- SnZn3Se4 (P4/mmm): LAK calculated bandgap 0.00 eV
- Co6TaW (P-6m2, #187), ε_biax = -0.75% in the (0001) plane: PBE DOS within ~0.2 eV of E_F 0.901 states/eV per atom
- BaCu2IP (I4mm, #107): PET-OMat-S+D3(BJ) (machine-learned potential) stiffness matrix element C11 93.91 GPa, stiffness matrix element C12 0.33 GPa, stiffness matrix element C13 17.07 GPa, stiffness matrix element C33 60.10 GPa, stiffness matrix element C44 -2.46 GPa
- Na2PtH6 (Fm-3m): RPBE calculated bandgap 3.71 eV
- ordered Sn0.75Si0.25 (R3m, #160): PBE DOS within ~0.2 eV of E_F 0.084 states/eV per atom
- Cu3NiPt (R3m, #160), ε_biax = +2% in the (0001) plane: EAM (force field) E_strain 7.038 meV per atom, half-trace of the in-plane stress tensor (compression negative) 4.364 GPa
- AuSn (P63/mmc, #194), cell parameters taken from PtSn: CHGNet 0.3.0 (machine-learned potential) (remark: doubtful: it relaxed to a cell whose proportions differ from the given one's by over 8%; without LO-TO splitting) ω_max(Γ) 139 cm^-1
- Ni7RuSi4 (P-3m1, #164), at a pressure of 5 GPa: BLYP DOS within ~0.4 eV of E_F 0.522 states/eV per atom
- ordered Ga0.25Al0.75As0.25Sb0.75 (Cm, #8): GW (G₀W₀@PBE) calculated bandgap 1.15 eV
- IrLi8O6 (R-3, #148), at a pressure of 2.5 GPa: r²SCAN total magnetic moment per atom 0.07 μB per atom
- Ge2NiRu (Pmc21, #26), ε_biax = +1.2% in the (001) plane: PET-OMat-S (machine-learned potential) volume 14.5 Å³ per atom
- ordered Zn0.5Hg0.5Se0.5Te0.5 (R3m, #160), ε_biax = -1.5% in the (10-10) plane: PBEsol E_strain 2.966 meV per atom, half-trace of the in-plane stress tensor (compression negative) -1.112 GPa
- MoN2Nb (P-6m2, #187), ε_biax = +1% in the (0001) plane: PBEsol calculated bandgap 0.00 eV
- L12 TiPt3 (Pm-3m), -0.5% biaxial strain in the (110) plane: PBEsol volume 14.7 Å³ per atom [experiment: unstrained TiPt3 (Pm-3m): volume = 14.80 Å³/atom (diffraction)]
- HgMgSe3Zn (P3m1, #156), cell parameters taken from MgHgZnS3: PBEsol (remark: doubtful) DOS within ~0.2 eV of E_F 0.223 states/eV per atom
- InAlPAs (Pm), +1.5% uniaxial strain along [010]: PBEsol average electron effective mass 0.09 m₀
- CaMgAsBr (Pmm2), on the lattice of CaMgAsI: PBE (remark: without LO-TO splitting) ω_max(Γ) 320 cm^-1
- ordered In0.5Al0.5N (P-6m2, #187): LDA volume 12.4 Å³ per atom
- Bi2Cl8Hg3S2 (C2/m, #12): PBE+D3(BJ) volume 26.7 Å³ per atom [experiment: volume = 26.40 Å³/atom (293 K, diffraction)]
- RhRu9 (P-6m2, #187): PBEsol DOS within ~0.2 eV of E_F 0.830 states/eV per atom
- nickel: PBEsol DOS within ~0.2 eV of E_F 1.627 states/eV per atom, mean Fermi velocity ⟨v_F⟩ 2.962 10⁵ m/s, electron spin polarization in an energy window around E_F -79.63 %, largest on-site spin moment 0.701 Bohr magnetons [experiment: ordered moment = 0.62 μB (for Ni, neutron scattering)]
- silica (P41212, #92), at a pressure of 4 GPa: optB86b-vdW calculated bandgap 5.80 eV [experiment: SiO2 (amorphous, fused silica) at ambient pressure: band gap = 9.0 eV (298 K)]
- Cd4HgMg2Se7 (R3m, #160): PET-MAD-S 1.6 (machine-learned potential) bulk modulus 48 GPa
- Al3GaIn2P6 (Cm, #8): r2SCAN+rVV10 (remark: doubtful: it includes the strain energy of another functional's geometry) ΔH_f -0.54 eV/atom